Computed values

* SnPS3 (C2/m): optB88-vdW volume 25.9 Å³ per atom; vs measured: SnPS3 (P21/c): volume 22.66 Å³/atom (diffraction)